Calculated properties

crystal  symmetry  theory  Vickers hardness (empirical estimate) [GPa]  longitudinal speed of sound in a polycrystal [km/s]  transverse speed of sound in a polycrystal [km/s]  elastic Debye temperature [K]  measured
gallium antimonide (GaSb)  -  r2SCAN  5.255  4.257  2.511  270.2  Vickers hardness = 3.9 GPa, longitudinal speed of sound = 4.26 km/s (298 K), transverse speed of sound = 2.52 km/s, Debye temperature = 266 K (referred to 0 K)
zinc-blende AlP  F-43m  WC  6.871  7.902  4.430  534.1  microindentation hardness = 5.5 GPa, Debye temperature = 687 K (300 K)